We ran HSE06@PBE on NbTaLi₂O₆ [P4/m, No. 83] (at 6 GPa) and found that its calculated smallest direct gap is 4.180 eV.

We ran PBE0@PBE on AlGa₅N₆ [P3m1, No. 156] (-0.5% uniaxial strain along [11-20]) and found that its calculated smallest direct gap is 4.134 eV.

When K2TaSbO6 [P4/mmm] is calculated with PBE0@PBE, the calculated smallest direct gap is 3.819 eV.

When ordered W₀.₅Mo₀.₅Te₂ [P-6m2, No. 187] is calculated with GW (G₀W₀@PBE), the calculated smallest direct gap is 1.197 eV.

When SiGe [P3m1] is calculated with PBEsol, the calculated smallest direct gap is 0.415 eV.

When Nb₂CuNaO₆ [R3, No. 146] is calculated with WC, the calculated smallest direct gap is 0.808 eV.

When tetragonal perovskite barium titanium oxide is calculated with HSEsol, the calculated smallest direct gap is 3.619 eV. Experiment gives it a smallest direct gap of 3.05 eV (tetragonal, single crystal, 298 K, from k^2 extrapolation, optical absorption edge).

When cubic Ba2BiTaO6 [Fm-3m] (+3% uniaxial strain along [111]) is calculated with PBEsol, the calculated smallest direct gap is 2.433 eV. Experiment gives Ba2BiTaO6 (R-3) a band gap of 3.2 eV (film, 40 nm, optical absorption).

When Zr₂HfGeO₈ [Cm, No. 8] is calculated with WC, the calculated smallest direct gap is 3.623 eV.

We ran PBEsol on NaLaTi2O6 [P4/mmm] (+5.4% shear strain between [100] and [001]) and found that its calculated smallest direct gap is 2.070 eV.

We ran GW (G₀W₀@PBE) on zinc blende ZnS (-1.6% uniaxial strain along [001]) and found that its calculated smallest direct gap is 3.095 eV. In experiments on unstrained ZnS (zincblende, F-43m), the band gap is 3.68 eV (300 K).

When pyrochlore lutetium titanate is calculated with rSCAN, the calculated smallest direct gap is 3.063 eV.

When Al₂YLaO₆ [P4/mmm, No. 123] (at 3 GPa) is calculated with LDA, the calculated smallest direct gap is 3.465 eV.

When α-silicon nitride [P31c, No. 159] (-2.4% uniaxial strain along [11-20]) is calculated with PBE, the calculated smallest direct gap is 4.795 eV. In the lab, unstrained Si3N4 (P31c) shows an optical gap of 5.6 eV (powder, diffuse reflectance edge).

We ran HSE06@PBE on Al₄ZnMgSe₈ [F-43m, No. 216] and found that its calculated smallest direct gap is 2.587 eV.

We ran r2SCAN on ordered Sn₀.₇₅Ge₀.₂₅O₂ [Immm, No. 71] and found that its calculated smallest direct gap is 1.208 eV.

We ran r2SCAN on ordered Cd₀.₅Zn₀.₅O [P3m1, No. 156] and found that its calculated smallest direct gap is 0.197 eV.

When an ultrathin sheet of BiSnSbTe₄ (+1.5% biaxial strain in its plane) is calculated with HSE06@PBE, the calculated smallest direct gap is 1.058 eV.

We ran GW (G₀W₀@PBE) on La2SSe2 [P-6m2] (+2.4% biaxial strain in the (10-10) plane) and found that its calculated smallest direct gap is 2.474 eV.

We ran LDA on ordered Sn₀.₇₅Si₀.₂₅O₂ [P2/m, No. 10] (at 20 GPa) and found that its calculated smallest direct gap is 2.405 eV.

We ran LDA on wurtzite cadmium(II) sulfide [P6₃mc, No. 186] and found that its calculated smallest direct gap is 1.244 eV. Measurements on CdS (P63mc) find a band gap of 2.4 eV (295 K).

We ran RPBE on Sn₂ZnCdO₆ [R3, No. 146] and found that its calculated smallest direct gap is 1.288 eV.

When ordered Cs₀.₅Na₀.₅Cl [Cmcm, No. 63] is calculated with PBE0@PBE, the calculated smallest direct gap is 6.869 eV.

When ordered PbS₀.₂₅Se₀.₇₅ [R-3m, No. 166] (+2% uniaxial strain along [11-20], other dimensions held) is calculated with PBEsol, the calculated smallest direct gap is 0.227 eV.